{"compound": "Cu3W", "space_group": "Immm", "method": "PET-OMat-S (machine-learned potential)", "V/N [A^3/atom]": 12.9}
{"compound": "ilmenite-type GeMgO3", "space_group": "R-3", "method": "HSE06", "V/N [A^3/atom]": 9.7, "experiment": "volume = 9.67 Å³/atom (diffraction)"}
{"compound": "Hf3Sn", "space_group": "Pm-3m", "method": "HSE06", "V/N [A^3/atom]": 21.8}
{"compound": "Sb3AsS3", "space_group": "P21/m", "method": "PBEsol", "V/N [A^3/atom]": 25.3}
{"compound": "Cd7Cu", "space_group": "Cmmm", "method": "r²SCAN", "V/N [A^3/atom]": 20.6}
{"compound": "CuO6V2", "space_group": "P-1", "system": "under biaxial strain of -2.4% in the (001) plane", "method": "HSE06", "V/N [A^3/atom]": 12.7}
{"compound": "BiO6Pb2Ta", "space_group": "C2/m", "method": "MACE-MPA-0 (machine-learned potential)", "V/N [A^3/atom]": 15.5}
{"compound": "Ta7Ru", "space_group": "Im-3m", "method": "r²SCAN", "V/N [A^3/atom]": 17.3}
{"compound": "Zr2Ru3IrSi2Ge", "space_group": "Amm2", "method": "PBEsol", "V/N [A^3/atom]": 15.0}
{"compound": "rhombohedral GeTe", "method": "HSE06", "V/N [A^3/atom]": 27.4, "experiment": "GeTe (Fm-3m): volume = 26.81 Å³/atom (diffraction)"}
{"compound": "C5CrMo3W", "space_group": "Amm2", "method": "PBEsol", "V/N [A^3/atom]": 9.8}
{"compound": "Hg5MgSe6", "space_group": "R32", "method": "PBEsol", "V/N [A^3/atom]": 28.0}
{"compound": "O6V2Zr", "space_group": "Cm", "system": "magnetic configuration: parallel", "method": "AM05", "V/N [A^3/atom]": 11.2}
{"compound": "AgIn6Sn", "space_group": "P4/mmm", "method": "r²SCAN", "V/N [A^3/atom]": 25.0}
{"compound": "Ge2La3Pt2", "space_group": "Immm", "method": "optPBE-vdW", "V/N [A^3/atom]": 25.8}
{"compound": "Fe4HfZr", "space_group": "F-43m", "method": "r²SCAN", "V/N [A^3/atom]": 14.7}